compound, symmetry, system, theory, remark, result, observed
Ta2AlC MAX phase, P63/mmc, -, revTPSS, -, E_form -0.6 eV atom⁻¹, -
iridium diselenide, Pnma, -, revTPSS, -, unit-cell parameter a 21.041 Å; b 3.757 Å; lattice parameter c 5.953 Å, "a = 20.94, b = 3.74, c = 5.93 Å (diffraction, on the paper's own axes)"
cubic rubidium hexabromostannate, -, -, rVV10, -, unit-cell parameter a 10.670 Å, a = 10.678 Å (powder X-ray diffraction)
InTi₂C MAX phase, -, -, revTPSS, -, mean atomic volume 15 Å3/atom, -
chalcopyrite copper aluminum telluride, -, -, revTPSS, -, E_form -0.2 eV atom⁻¹, -
manganese(II) orthosilicate olivine, -, -, revPBE, -, unit-cell parameter a 10.767 Å; b 6.345 Å; lattice parameter c 4.965 Å, "a = 10.6, b = 6.258, c = 4.903 Å (diffraction, on the paper's own axes)"
niggliite (SnPt), -, -, r2SCAN, -, mean atomic volume 20 Å3/atom, volume = 19.91 Å³/atom (diffraction)
AlSc₂, P6₃/mmc, -, r2SCANh, -, mean atomic volume 21 Å3/atom, -
1T-platinum(IV) sulfide, P3̄m1, -, HSEsol, the highest polar mode's, ω_TO(Γ) 351 cm-1, -
rock-salt BaS, Fm-3m, -, r2SCAN-L, -, mean atomic volume 33 Å3/atom, volume = 32.58 Å³/atom (diffraction)
zinc tantalate, P4₂/mnm, -, r2SCAN0, -, calculated minimum direct band gap 5.66 eV, ZnTa2O6 (Pbcn): band gap = 4.36 eV
barite-type barium chromate, -, -, r2SCAN, -, compression modulus 55 GPa, bulk modulus = 53 GPa
wolframite-type magnesium molybdate, -, -, BLYP, "of the electrons alone, at long wavelengths", n 2.17; birefringence 0.288, "MgMoO4 (C2/m): refractive index = 1.84 (powder, at 589 nm, greatest principal value, grain immersion in white light)"
monoclinic copper germanium sulfide, -, -, PBE, -, E_form -0.3 eV atom⁻¹, "formation enthalpy = -213.7 kJ/mol (298 K, EMF)"
gamma-germanium(IV) nitride, Fd3̄m, on the r2SCAN structure, G0W0@PBE, -, calculated band gap 3.4 eV, -
yttrium hexaboride, Pm3̄m, -, vdW-DF3-opt2, -, unit-cell parameter a 4.078 Å, a = 4.07 Å (D2_1 (CaB6 type))
KFeO2, Pbca, -, LDA, in its own antiferromagnetic order, net magnetic moment μ 0.0 μB per atom, -
monoclinic sodium nickelate, -, -, HSE06+D3, -, spin moment of nickel 0.86 Bohr magnetons, "ordered moment = 1 μB (monoclinic Jahn-Teller distorted layered structure, powder, for Ni, neutron diffraction)"
Sn₃Zr₅, P6₃/mcm, -, rev-vdW-DF2, -, E_form -0.6 eV atom⁻¹, formation enthalpy = -569.6 kJ/mol (direct synthesis calorimetry)
iron pyroborate, P1̄, -, BEEF-vdW, -, mean atomic volume 11 Å3/atom, -
Cs2AgF4, Cmce, -, vdW-DF2, -, net magnetic moment μ 0.1 μB per atom, saturation moment per atom = 0.1286 μB (saturation magnetization)
Hg7InS6Cl5, P-1, -, HSE06, -, E_form -0.6 eV atom⁻¹, -
chalcopyrite cadmium tin phosphide, -, -, rev-vdW-DF2, -, mean atomic volume 26 Å3/atom, -
BeAl6O10, P21/c, -, PBE0, -, mean atomic volume 9 Å3/atom, -
rhenium(III) chloride, R3̄m, -, PBE, it relaxed far from the starting structure, unit-cell parameter a 10.339 Å; lattice parameter c 24.894 Å, "a = 10.33, c = 20.36 Å (diffraction)"
Fe₂Ge₃, P4̄c2, -, vdW-DF2, -, net magnetic moment μ 0.0 μB per atom, -
orthorhombic silicon diselenide, Ibam, -, r2SCAN+D3, -, E_form -0.5 eV atom⁻¹, "formation enthalpy = -180 kJ/mol (298 K, thermochemical tables)"
Nb₄Sr₅O₁₅, P3̄c1, -, HSE06+D3, -, E_form -3.1 eV atom⁻¹, -
CsCl-type LaAg, Pm-3m, -, LAK, -, rigidity modulus μ of the isotropic aggregate 17.0 GPa; isotropic modulus of elasticity E 45.5 GPa; ν (polycrystalline) 0.337; elastic stiffness c11 66.0 GPa; elastic stiffness c12 37.0 GPa; elastic stiffness c13 37.0 GPa, "C11 = 60.3 GPa (270 K, elastic constant measurement), C12 = 43.2 GPa (270 K, elastic constant measurement)"
PbCl2-type thorium(IV) sulfide, -, -, vdW-DF3-opt2, -, mean atomic volume 22 Å3/atom, volume = 22.29 Å³/atom (diffraction)
rhombohedral antimony(III) telluride, -, -, r2SCAN, -, highest Γ-point phonon frequency including LO-TO splitting 172 cm-1, -
tungsten telluride, Pmn2₁, -, RPBE, it relaxed far from the starting structure, net magnetic moment μ 0.0 μB per atom, -